Computed values

Task: estimate the DFT (PBEsol) result for C2 Cs1 Cu1 (space group P4/mmm, no. 123).
Answer: effective mass of electrons 0.44 m_0

Task: estimate the r2SCAN meta-GGA result for Cu3 Y1 Zn2 (space group Cmmm, no. 65).
Answer: λep 0.447 and mean free path of electrons at 300 K 7.100 nm

Q: What does DFT (PBEsol) give for LaYSc2Au4Si4 (space group C2/m) (remark: without LO-TO splitting)?
A: The highest-frequency Γ mode without LO–TO splitting is 351 cm-1.

Task: estimate the SCAN0 result for Mg3BN3 (space group P63/mmc) (+3% uniaxial strain along [1-100], other dimensions held).
Answer: calculated minimum direct energy gap 3.177 eV

Task: estimate the DFT (PBEsol) result for N2 Zr3 (space group R3m, no. 160).
Answer: electronic DOS in a window of about ±0.2 eV centered on the Fermi energy 0.723 states/eV per atom, free-carrier plasma energy averaged over all directions 3.110 eV, ab-plane unscreened plasma frequency 3.073 eV, unscreened plasma frequency along c 3.183 eV, product of resistivity and electron mean free path, averaged over directions 15.39 10⁻¹⁶ Ω m² and product of resistivity and electron mean free path in the ab plane 15.99 10⁻¹⁶ Ω m²

Q: What does SevenNet-l3i5 (machine-learned potential) give for O1 Ti6 (space group P3̄1m, no. 162) (under biaxial strain of -2% in the (112̄0) plane)?
A: The ΔE vs. the undeformed cell is 7.633 meV/atom and the average in-plane normal stress (+ tensile, − compressive) is -3.978 GPa.

Task: estimate the PET-MAD-S 1.6 (machine-learned potential) result for Hg4SSe3 (space group P-4m2).
Answer: single-crystal elastic constant C44 20.13 GPa, ν (Hill average) 0.380, polycrystalline P-wave velocity 2.889 km s⁻¹, polycrystalline transverse sound velocity 1.270 km s⁻¹ and θD^el 139.2 K

Q: What does r2SCAN meta-GGA give for Ni2Cu2Al (space group I4/mmm) (+1% biaxial strain in the (001) plane)?
A: The lattice parameter a is 2.824 Å, the lattice parameter c is 14.23 Å, the density ρ is 7.941 g/cm3, the average distance from each atom to its closest neighbor is 2.438 Å, the shortest Al–neighbor distance in the first coordination shell is 2.439 Å and the d_max from Al to its first coordination shell is 2.439 Å.

Q: What does HSE06 hybrid DFT give for In3GaP4 (space group R-3m)?
A: The volume is 19.6 Å^3/atom.

Task: estimate the DFT (PBEsol) result for Cd1 In1 P1 Se1 (space group R3m, no. 160) (ε_[0001] = -4.5%, uniaxial).
Answer: volume 26.1 Å^3/atom

Task: estimate the DD-r2SCANH result for Pt1 S6 Sn1 Zr1 (space group P3m1, no. 156) (shear strain of +0.75% between the [11̄00] and [0001] directions).
Answer: calculated minimum direct energy gap 2.057 eV

Q: What does HSE06 hybrid DFT give for Al5 Mg1 Pt1 (space group P4/mmm, no. 123) (remark: doubtful: the k-mesh, or the interpolation on it, may be too coarse)?
A: The electronic DOS in a window of about ±0.2 eV centered on the Fermi energy is 0.323 states/eV per atom.

Task: estimate the r2SCAN meta-GGA result for MoSi2-type Au₂Al (under biaxial strain of +1% in the (001) plane).
Answer: lattice parameter a 3.378 Å, lattice parameter c 8.688 Å, density ρ 14.10 g/cm3, average distance from each atom to its closest neighbor 2.741 Å, shortest Al–neighbor distance in the first coordination shell 2.752 Å and d_max from Al to its first coordination shell 3.378 Å

Q: What does evGW@r2SCAN give for Li2ZnSi (space group F-43m)?
A: The calculated minimum direct energy gap is 1.683 eV.

Task: estimate the r2SCAN meta-GGA result for Ge1 Sn3 V4 Zr4 (space group I4mm, no. 107).
Answer: volume 18.9 Å^3/atom

Q: What does r2SCAN meta-GGA give for H1 Rb1 S1 (space group Cmcm, no. 63)?
A: The lattice parameter a is 4.963 Å, the unit cell dimension b is 7.205 Å, the lattice parameter c is 8.719 Å, the density ρ is 2.525 g/cm3, the average distance from each atom to its closest neighbor is 2.005 Å and the shortest Rb–neighbor distance in the first coordination shell is 3.322 Å.

Q: What does SCAN+rVV10 give for SnReS4 (space group Cm)?
A: The volume is 20.3 Å^3/atom.

Q: What does r2SCAN meta-GGA give for Al1 Cu1 Se2 (space group P4₂/m, no. 84) (+2.25% (001) biaxial strain, out-of-plane dimension fixed)?
A: The ΔE vs. the undeformed cell is 1.957 meV/atom and the average in-plane normal stress (+ tensile, − compressive) is 0.477 GPa.

Task: estimate the HSE06 hybrid DFT result for ZnTiGa2 (space group P4/mmm).
Answer: calculated band gap Eg 0.00 eV

Q: What does Stillinger-Weber (force field) give for Cd2 S2 Te1 Zn1 (space group P3m1, no. 156) (remark: without LO-TO splitting)?
A: The highest-frequency Γ mode without LO–TO splitting is 408 cm-1.

Q: What does r2SCAN meta-GGA give for Ba1 Bi1 Ca1 O6 P1 (space group R3, no. 146) (remark: without LO-TO splitting)?
A: The highest-frequency Γ mode without LO–TO splitting is 747 cm-1.

Q: What does PBEsol+D3 give for ordered Na₀.₅Li₁.₅Te (space group P4̄m2, no. 115)?
A: The single-crystal elastic constant C33 is 45.07 GPa, the single-crystal elastic constant C44 is 12.87 GPa, the ν (Hill average) is 0.269, the polycrystalline P-wave velocity is 3.613 km s⁻¹, the polycrystalline transverse sound velocity is 2.032 km s⁻¹ and the θD^el is 233.3 K.

Task: estimate the B1WC result for B4 N1 P3 (space group P3m1, no. 156).
Answer: calculated minimum direct energy gap 1.545 eV

Q: What does optB88-vdW give for Sb2 Si1 Zn1 (space group I4̄2d, no. 122) (under biaxial strain of -0.5% in the (100) plane)?
A: The ΔE vs. the undeformed cell is 0.371 meV/atom and the average in-plane normal stress (+ tensile, − compressive) is -0.400 GPa.

Q: What does r2SCAN meta-GGA give for Al4 Sc1 Ta2 (space group I4/mmm, no. 139)?
A: The ΔHf is -0.40 eV atom⁻¹.

Task: estimate the PET-MAD-S 1.6 (machine-learned potential) result for Mg1 Pt1 Zn1 (space group Pm, no. 6).
Answer: bulk modulus 106 GPa

Q: What does DFT-LDA give for hexagonal-diamond Ge (space group P6₃/mmc, no. 194) (ε_[11̄00] = -1%, uniaxial)?
A: The volume is 22.6 Å^3/atom.
When unstrained Ge (Fd-3m) is measured, the volume is 22.63 Å³/atom (298 K, diffraction).

Q: What does r2SCAN meta-GGA give for Si1 Ta1 (space group Pnma, no. 62)?
A: The ΔHf is -0.43 eV atom⁻¹.

Task: estimate the DFT (PBEsol) result for γ-Mg₂GeO₄ (under biaxial strain of +1% in the (001) plane).
Answer: ΔE vs. the undeformed cell 1.807 meV/atom and average in-plane normal stress (+ tensile, − compressive) 2.827 GPa

Q: What does DFT (PBEsol) give for MgZrIrTl (space group F-43m)?
A: The ΔHf is -0.29 eV atom⁻¹.

Task: estimate the r2SCAN0 result for Al4 As4 Cd1 S1 (space group R3m, no. 160).
Answer: calculated minimum direct energy gap 3.343 eV

Task: estimate the rVV10 result for Hf2 S6 Sn1 (space group P3̄m1, no. 164).
Answer: lowest ω_opt(Γ) (< 0 if imaginary) 19.79 cm-1